TiHfSr2O6 (Amm2), -2.4% (001) biaxial strain, out-of-plane dimension fixed by GGA-PBEsol (remark: doubtful) → me* 1.46 m_e
Hf3N4 (I-43d) by PW91 → volume per atom 15.6 Å^3/atom
Ta5N6 (P6_3/mcm), +1.6% uniaxial strain parallel to [11-20] by PET-OMat-S (machine-learned potential) → volume per atom 11.2 Å^3/atom; vs experiment: unstrained Ta5N6 (P63/mcm): volume 10.92 Å³/atom (diffraction)
Fe2PtPd (I4/mmm) by GGA-PBE → magnetic moment per atom 1.65 μ_B/atom